Calculated properties

SrKCO₃F [P-6m2], (0001) in-plane biaxial strain of +1%; DFT-PBEsol; energy relative to the unstrained structure 1.176 meV per atom; average in-plane normal stress (+ tensile, − compressive) 1.173 GPa
Pt [Fm-3m]; RPBE; mean density of states in a window of roughly ±0.2 eV centred on EF 1.896 states/eV per atom; average electron speed at the Fermi level 4.078 10⁵ m/s
Ti₂N₂O [Cmc2₁], (100) in-plane biaxial strain of -1%; rSCAN; energy relative to the unstrained structure 1.120 meV per atom; average in-plane normal stress (+ tensile, − compressive) -0.938 GPa
Ru₆NbTa [P4/mmm], +1.5% biaxial strain parallel to (100), zero out-of-plane strain; DFT-PBEsol; ⟨dNN⟩ 2.742 Å; min. Ru–1NN distance 2.741 Å; d_max from Ru to its first coordination shell 2.763 Å
WCa₃O₆ [P2₁/c], (001) in-plane biaxial strain of -0.8%; DFT-PBE (remark: doubtful); direction-averaged hole mass mh (harmonic mean) 4.614 m_0
GaAl₅N₆ [P31m], -1.5% axial strain in the [0001] direction; DFT-PBEsol; V/N 11 A^3/atom
NbTaCN [R3m], under +4.5% shear between [1-100] and [0001]; DFT-PBE; ⟨dNN⟩ 2.171 Å; min. Nb–1NN distance 2.173 Å; d_max from Nb to its first coordination shell 2.380 Å
Ni2VSi [Pmm2]; DFT-r2SCAN (remark: doubtful: it includes the strain energy of another functional's geometry); enthalpy of formation -0.3 eV per atom
VBaO₂S [Pmm2], +1.5% axial strain in the [010] direction; DFT-PBE (remark: doubtful); energy relative to the unstrained structure 1.078 meV per atom
Na₄SiGeO₆ [Cm], P = 9 GPa; DFT-PBE; d_max from Na to its first coordination shell 2.500 Å; volume change -11.33 %
Al₃In₂Y₃N₈ [Cm], (001) in-plane biaxial strain of -0.8%; DFT-PBEsol; d_max from N to its first coordination shell 2.453 Å; relative change in the (001) interplanar spacing 0.616 %
KBiS2 [Imma]; revPBE; energy difference ΔE with respect to the R-3m ordered configuration 153.5 meV per atom
Sb2AlP2As [P3m1]; DFT-PBE; mean density of states in a window of roughly ±0.2 eV centred on EF 0.085 states/eV per atom
KNaSbNbO6 [F-43m], +3% biaxial strain in the (110) plane; DFT-PBEsol (remark: doubtful); electron effective mass m* 0.33 m_0
CoCu [P-6m2]; DFT-PBEsol; V/N 11 A^3/atom
FeMnNa₂F₆ [C2/m]; DFT-PBE (remark: not the ground state); V/N 13 A^3/atom
GaBP₂ [R3m], (0001) in-plane biaxial strain of -0.8%; HSE06@PBE; calculated bandgap 1.1 eV
CrPSe₄, two-dimensional (2D) nanosheet, under an in-plane biaxial strain of +6%; DFT-PBE; EA 5.2 eV
CdS [P6₃/mmc], +1% axial strain in the [11-20] direction; DFT-PBEsol; energy relative to the unstrained structure 0.316 meV per atom; axial stress under uniaxial loading (tensile positive) 0.606 GPa
Sb₂Se₃ [Pnma], (100) in-plane biaxial strain of -1.5%; PBE+D3(BJ); cell parameter a 11.86 Å; cell parameter along the b axis 3.929 Å; unit-cell parameter c 11.14 Å; mass density 6.145 g cm⁻³; ⟨dNN⟩ 2.695 Å; min. Se–1NN distance 2.651 Å [expt.: Sb2Se3 (Pnma): a = 11.788, b = 3.979, c = 11.635 Å (300 K, powder XRD, on the paper's own axes); unstrained Sb2Se3 (orthorhombic, Pnma): density = 5.81 g/cm³ (298 K)]
AlBiO₃ [R3m], (0001) in-plane biaxial strain of -1.2%; MACE-MPA-0 (machine-learned potential); energy relative to the unstrained structure 3.800 meV per atom; average in-plane normal stress (+ tensile, − compressive) -4.437 GPa
Hg₃ZnTe₄ [Cm]; MACE-MPA-0 (machine-learned potential); shear modulus (VRH average) 14.36 GPa; modulus of elasticity (Hill average) 37.95 GPa; Poisson's ratio νH in the Hill approximation 0.321; polycrystalline P-wave velocity 2.797 km s⁻¹; polycrystalline shear wave velocity 1.436 km s⁻¹; θD^el 146.3 K
AlGaCu₂O₄ [P-3m1], -0.5% axial strain in the [11-20] direction; DFT-PBEsol; static relative permittivity 10
AlCuTi₂ [P4/mmm], +1% biaxial strain parallel to (001), zero out-of-plane strain; DFT (LDA); mean density of states in a window of roughly ±0.2 eV centred on EF 1.021 states/eV per atom